Compound	Space group	Case	Theory	Remark	Mean atomic volume [Å3/atom]	experimental value
magnesium phosphide (Mg₃P₂)	P-3m1	(0001) plane strained biaxially by -1%	DFT (PBE)	doubtful: the cell isn't fully relaxed	19.9	unstrained Mg3P2 (Pn-3m): volume = 20.75 Å³/atom (diffraction)